First-principles data

| Compound | Symmetry | Case | Functional | Remark | Result | expt. |
|---|---|---|---|---|---|---|
| Be3ZnO3Se | Pm | uniaxial strain ε = +1.5% along [100] | DFT-PBE | - | energy relative to the unstrained cell 1.087 meV/atom; uniaxial stress, positive in tension 2.445 GPa | - |
| AgScBr4 | R-3m | - | PBE+D3(BJ) | - | density 5.117 g/cm³; mean distance to the nearest neighbour 2.740 Å; lattice constant a 3.821 Å; lattice constant c 36.37 Å; mean distance from the Sc site to its 6 nearest neighbours 2.718 Å | - |
| CdSc2S4 | Fd-3m | - | DFT-PBEsol | doubtful | static dielectric constant 17 | - |
| PbSi5C5Sn | P3 | - | HSE06@PBE | - | computed smallest direct gap 2.210 eV | - |
| Zr2MoRu3Si3 | Amm2 | (001) plane strained biaxially by +0.75% | DFT-r2SCAN | - | lattice constant a 3.749 Å; lattice constant b 11.06 Å; lattice constant c 6.654 Å; density 8.014 g/cm³; mean distance to the nearest neighbour 2.530 Å; shortest distance from Si to its first shell of neighbours 2.405 Å | - |
| TaSTe | R3m | - | PBE+D3(BJ) | - | volume 22 Å³ per atom | - |
| Ti3NbN4 | Cmmm | constrained to the Zr3NbN4 lattice | optB88-vdW | - | density of states within about 0.2 eV of the Fermi level 0.557 states/eV per atom | - |
| Sr2HfTiO6 | Pmm2 | - | DFT-PBEsol | without LO-TO splitting | highest zone-center phonon frequency 777 cm⁻¹ | - |
| CdI2-type hafnium diselenide | - | - | r2SCAN+D3(BJ) | - | lowest optical phonon at the zone centre (negative if imaginary) 106.7 cm⁻¹ | - |
| Zn4SSe2Te | P3m1 | - | DFT-PBEsol | - | bulk modulus 62 GPa | - |
| Hf2SnGeO8 | Immm | at 5 gigapascals | HSE06@PBE | - | computed band gap 4.0 eV | - |
| SnBiSbTe4 | - | sheet, biaxial strain ε∥ = +1.5% | PW91 | - | mean electron effective mass 0.10 electron masses | - |
| ZrTiN2 | P4/mmm | - | PET-OMAD-S (machine-learned potential) | - | formation energy -1.9 eV per atom | - |
| Ti3Ta2Al11 | P4mm | +1.2% uniaxial strain along [100] | EAM (force field) | - | energy relative to the unstrained cell -0.112 meV/atom; uniaxial stress, positive in tension -0.153 GPa | - |
| PbZnSe2 | R3m | at 4.5 GPa | PET-MAD-S 1.6 (machine-learned potential) | - | volume 27 Å³ per atom | - |
| ordered AlSb0.25As0.75 | P-43m | - | r2SCAN+D3(BJ) | - | mean electron effective mass 0.20 electron masses | - |
| MgSiN2 | P3m1 | at 12 GPa | DFT-PBE | - | computed band gap 2.0 eV | MgSiN2 (wurtzite-type superstructure, orthorhombic, Pna21) at ambient pressure: band gap 5.6 eV (powder, X-ray absorption and emission spectroscopy) |
| Ge2V2Te5 | P3m1 | - | PET-OMat-S (machine-learned potential) | doubtful: it includes the strain energy of another functional's geometry | formation energy -0.1 eV per atom | - |
| CdCuO2 | P-4m2 | - | DFT-PBE | - | density of states within about 0.2 eV of the Fermi level 0.247 states/eV per atom; mean Fermi velocity 4.790 10⁵ m/s | - |
| low quartz (silica) | - | uniaxial ε_[0001] = +3%, ε⊥ = 0 | PBE0@PBE | - | computed smallest direct gap 8.411 eV | unstrained SiO2 (P42/mnm): optical gap 8.75 eV (single crystal, 290 K, optical absorption threshold) |
| NbMo2CrN4 | P-3m1 | - | MACE-MPA-0 (machine-learned potential) | - | lowest optical phonon at the zone centre (negative if imaginary) 114.7 cm⁻¹ | - |
| MnVS4 | Cmmm | - | MACE-MPA-0 (machine-learned potential) | - | lowest optical phonon at the zone centre (negative if imaginary) 39.28 cm⁻¹ | - |
| Pb3CdSe4 | C2/m | (100) plane strained biaxially by -1.5% | DFT-PBEsol | - | computed smallest direct gap 0.657 eV | - |
| TiTaRu2 | P4/mmm | - | DFT-r2SCAN | - | density of states within about 0.2 eV of the Fermi level 0.742 states/eV per atom; mean Fermi velocity 3.327 10⁵ m/s | - |
| La4MgOS6 | P63mc | - | DFT-r2SCAN | - | volume 22 Å³ per atom | - |
| HfSn3O8 | Cmmm | at 1.5 gigapascals | HSE06@PBE | - | computed smallest direct gap 2.655 eV | - |
| ordered Ta0.5Nb0.5 | P4/nmm | ordering with P4/nmm symmetry, 50% of pairs unlike | DFT-PBE | - | lattice constant a 3.309 Å; lattice constant c 13.28 Å; density 12.51 g/cm³; mean distance to the nearest neighbour 2.864 Å | - |
| cubic rubidium hexaiodoplatinate | - | - | PET-MAD-S 1.6+D3(BJ) (machine-learned potential) | - | volume 39 Å³ per atom | volume 39.20 Å³/atom (diffraction) |
| Fe8Co7Ni | P4/mmm | (001) plane strained biaxially by -2% | PET-OMat-S (machine-learned potential) | - | volume 11 Å³ per atom | - |
| CoCu3 | Pm-3m | - | PET-OMat-S (machine-learned potential) | - | volume 12 Å³ per atom | - |
| GeSi2 | P-3m1 | (0001)-plane biaxial strain: -3.6%, cell clamped out of plane | PET-MAD-S 1.6 (machine-learned potential) | - | energy relative to the unstrained cell 38.21 meV/atom; mean in-plane stress, positive in tension -8.821 GPa | - |
| ordered Cd0.5Zn0.5Te | R3m | at 2 gigapascals | DFT-PBE | without LO-TO splitting | highest zone-center phonon frequency 178 cm⁻¹ | - |